Benchmark for C14H24Br3CoN4 (P-1)

Volume
- calculated, r²SCAN+rVV10: 9.36 Å³/atom
- measured: 9.76 Å³/atom (100 K, diffraction)